Simulation summary

Within PBEsol, inverse Heusler Fe2CoSi ((001) biaxial strain, ε∥ = +3%, ε⊥ = 0) is found to have a total magnetic moment per atom of 1.24 μ_B/atom. Experimentally, unstrained Fe2CoSi (F-43m) has a saturation moment per atom of 1.22 μB (polycrystal, 5 K, SQUID magnetometry at 5 T).